We ran PET-OMAD-S (machine-learned potential) on Zr4Li (space group C2/m) and found that its atomic volume is 21 A^3/atom. When ordered ZnS0.5Se0.25Te0.25 (space group Pm) is calculated with Stillinger-Weber (force field), the atomic volume is 23 A^3/atom. When C8H10ClN3O (space group P-1) (external pressure of 1.5 GPa) is calculated with PET-OMAD-S+D3(BJ) (machine-learned potential) (remark: doubtful: it relaxed to a cell whose proportions differ from the given one's by over 8%), the atomic volume is 9 A^3/atom. Measurements on C8H10ClN3O (P-1) at ambient pressure find a volume of 10.06 Å³/atom (150 K, diffraction). When Hf3Pt2CoAl3 (space group P-62m) is calculated with optB88-vdW, the atomic volume is 17 A^3/atom. When Cd5S2Se3 (space group I4/mmm) is calculated with DFT-r2SCAN, the atomic volume is 22 A^3/atom. When Pd6SbTe2 (space group I4mm) is calculated with DFT-HSE06, the atomic volume is 19 A^3/atom. We ran DFT-r2SCAN on Sc3CoIn (space group P6_3/mmc) (uniaxial strain ∥ [1-100]: -0.8%) and found that its atomic volume is 21 A^3/atom. When HgGaCl4 (space group P-1) (external pressure of 1 GPa) is calculated with r²SCAN+D3(BJ), the atomic volume is 25 A^3/atom.